Ti₃TaAl₂C₂ [P3m1] by DFT-r2SCAN => calculated E_gap 0.00 eV
Pd₃InSb₈ [R3̄] by r²SCAN+rVV10 => calculated E_gap 0.00 eV
Rb3KO2 [C2/m] by DFT-HSE06 => calculated E_gap 2.86 eV
CuMnIn₂Te₄ [I4̄2m] by DFT-HSE06 => calculated E_gap 0.00 eV
Ba₃SnTa₂O₉ [P3̄m1] by DFT-HSE06 => calculated E_gap 2.61 eV
calcium scandium silicate (Ca₃Sc₂Si₃O₁₂) [Ia3̄d] by DFT-HSE06 => calculated E_gap 6.04 eV
Ba₅Sb₂O₂ [C2/m] by DFT-HSE06 => calculated E_gap 1.58 eV
Rb₃ScNp₂O₉ [P3̄m1] by DFT-r2SCAN => calculated E_gap 1.98 eV
CaV₄O₈ [Cm] by DFT-HSE06 => calculated E_gap 1.29 eV
Na4DySc3Te8 [R-3m] by DFT-HSE06 (remark: 4f levels left out) => calculated E_gap 1.48 eV
LiCaRhH₆ [F4̄3m] by DFT-r2SCAN => calculated E_gap 3.39 eV
LaEu3V4O16 [C222] by DFT-r2SCAN => calculated E_gap 0.54 eV
double perovskite Sr₂InTaO₆ by DFT-HSE06 => calculated E_gap 5.88 eV [experimental value: band gap = 3.84 eV (powder, diffuse reflectance)]
Rb₆Ba₄Cu₁₂Se₁₃ [Im3̄] by DFT-HSE06 => calculated E_gap 1.79 eV
(H₃O)BF₄ [P1̄] by r²SCAN+rVV10 => calculated E_gap 8.77 eV
Mg₂AsI [R3̄m] by DFT-HSE06 => calculated E_gap 1.22 eV
NbNi₄Ga [C2/m] by DFT-r2SCAN => calculated E_gap 0.00 eV
YAgW₂O₈ [P2/c] by DFT-HSE06 => calculated E_gap 3.29 eV
Y₆SnSe₂S₃ [C2/m] by DFT-HSE06 => calculated E_gap 0.00 eV
MgCoRuP₂ [I4̄m2] by DFT-r2SCAN => calculated E_gap 0.00 eV
Y2Pd4ZnSi3 [P-4m2] by DFT-r2SCAN => calculated E_gap 0.00 eV
Ca₃Pd₂₀Si₆ [Fm3̄m] by DFT-r2SCAN => calculated E_gap 0.00 eV
C₉H₈N₂ [Pc] by DFT-HSE06 => calculated E_gap 4.04 eV
CsHoCdTe₃ [Cmcm] by DFT-HSE06 (remark: 4f levels left out) => calculated E_gap 2.19 eV